DFT results

| Crystal | Symmetry | Theory | Result | lab value |
|---|---|---|---|---|
| marcasite-type osmium diphosphide | - | DFT-HSE06 | computed minimum direct band gap 1.81 eV; computed E_g^SOC 1.35 eV; computed smallest direct gap including spin–orbit coupling (SOC) 1.62 eV | band gap = 1.2 eV (powder, 300 K, optical reflectance) |
| lithium protactinium tin telluride Li3PaSn2Te6 | #12 | r2SCAN+rVV10 | computed minimum direct band gap 0.65 eV; computed E_g^SOC 0.47 eV | - |